## cubic ScAuZnAl(110) surface [#216], 6.8 Å thick
MGGAC results
workfunction: 4.19 eV

## B1 SrS
hybrid DFT (HSE06) results
volume: 27.5 Å³ per atom
expt.: volume 27.27 Å³/atom (diffraction)